{"formula": "NaSbO₃", "sg": "C2/m", "xc": "optB86b-vdW", "V/N [Å^3/atom]": 14, "experimental value": "NaSbO3 (R-3): volume 12.92 Å³/atom (diffraction)"}
{"formula": "Cu₃AlS₄", "sg": "P4̄3m", "xc": "r²SCAN+rVV10", "V/N [Å^3/atom]": 18}
{"formula": "Ag₅Pb₂O₆", "sg": "C2/m", "xc": "DFT-r2SCAN", "D(EF) [per eV per atom]": 0.18}
{"formula": "NaMnVO₄", "sg": "Cmcm", "xc": "DFT-PBE", "V/N [Å^3/atom]": 13, "experimental value": "NaMnVO4 (Pnma): volume 12.49 Å³/atom (293 K, diffraction)"}
{"formula": "Rb₂AgAuTe₂", "sg": "P2/m", "xc": "DFT-r2SCAN", "net magnetization [μB per atom]": 0.0}
{"formula": "antiperovskite La3AlN", "sg": "Pm-3m", "xc": "DFT-r2SCAN", "K0 [GPa]": 69}
{"formula": "Cs₅GdS₄", "sg": "P4̄2m", "xc": "DFT-PBE", "calculated energy gap [eV]": 1.9}
{"formula": "Ba8(O2)9", "sg": "Fmmm", "xc": "DFT-r2SCAN", "ΔHf [eV atom⁻¹]": -1.9}
{"formula": "MoSI", "sg": "F4̄3m", "xc": "DFT-HSE06", "calculated energy gap [eV]": 1.8}
{"formula": "PbYCl₅", "sg": "Cc", "xc": "r²SCAN+rVV10", "ΔHf [eV atom⁻¹]": -2.2}
{"formula": "TlCd2AuTe3", "sg": "Cmcm", "xc": "r²SCAN+rVV10", "modulus of rigidity (G) [GPa]": 13, "elastic modulus [GPa]": 35.2}
{"formula": "Al₂CrSe₄", "sg": "C2/m", "xc": "DFT-r2SCAN", "theoretical density [g/cc]": 4.15, "energy relative to competing phases [meV/atom]": 40, "cohesive energy (E_coh) [eV atom⁻¹]": 3.87}
{"formula": "CsCaThF7", "sg": "Amm2", "xc": "DFT-HSE06", "calculated energy gap [eV]": 7.9}
{"formula": "Si5N2Te2Cl10", "sg": "P1", "xc": "PBE+D3", "calculated minimum direct band gap [eV]": 2.60}
{"formula": "Ti2F5", "sg": "C2/c", "xc": "r²SCAN+U", "calculated minimum direct band gap [eV]": 0.69}
{"formula": "NaLiAg₂I₄", "sg": "I4̄m2", "xc": "DFT-r2SCAN", "theoretical density [g/cc]": 5.27, "cohesive energy (E_coh) [eV atom⁻¹]": 2.51}